When RbSi2O4(OH) [C2/m, #12] is calculated with HSE06, the calculated VBM–CBM gap is 6.51 eV. We ran r²SCAN on intermetallic Fe3Ir13 [Amm2, #38] and found that its calculated VBM–CBM gap is 0.00 eV. Experimentally, CsCu2Br3 (Cmcm) has an optical gap of 3.89 eV (powder, photoluminescence excitation peak at room temperature). When CsCu2Br3 (cesium copper bromide) [Cmcm, #63] is calculated with HSE06, the calculated VBM–CBM gap is 3.09 eV. We ran HSE06 on cobalt(II) orthosilicate [Imma, #74] and found that its calculated VBM–CBM gap is 3.91 eV. We ran r²SCAN on Nb4GaC3 (niobium gallium carbide) [P63/mmc, #194] and found that its calculated VBM–CBM gap is 0.00 eV. As measured, Ag3AsS3 (R3c) has a band gap of 1.85 eV (proustite, powder, diffuse reflectance spectroscopy). When proustite (silver orthothioarsenite) is calculated with HSE06, the calculated VBM–CBM gap is 2.08 eV. We ran r²SCAN on intermetallic Sc3Cu2Ga [P-3m1, #164] and found that its calculated VBM–CBM gap is 0.00 eV. We ran HSE06 on Ba2MnTeO6 [Fm-3m] and found that its calculated VBM–CBM gap is 2.55 eV. When layered lithium chromite [R-3m, #166] is calculated with HSE06, the calculated VBM–CBM gap is 4.99 eV. When Tb4ZnSi3 [Pmm2] is calculated with r²SCAN (remark: 4f levels left out), the calculated VBM–CBM gap is 0.00 eV. We ran HSE06 on β-LiRhO2 and found that its calculated VBM–CBM gap is 3.43 eV. We ran r²SCAN on Er6MnTe2 (erbium manganese telluride) [P-62m, #189] (remark: 4f levels left out) and found that its calculated VBM–CBM gap is 0.00 eV. We ran HSE06 on lithium rubidium molybdate [P63, #173] and found that its calculated VBM–CBM gap is 6.06 eV. When Co2RhS4 [Imma] is calculated with HSE06, the calculated VBM–CBM gap is 1.48 eV. We ran r2SCAN+rVV10 on BiGeTe3 [P-31m, #162] and found that its calculated VBM–CBM gap is 0.49 eV. When Hg3In2Se6 [R3] is calculated with HSE06, the calculated VBM–CBM gap is 0.95 eV.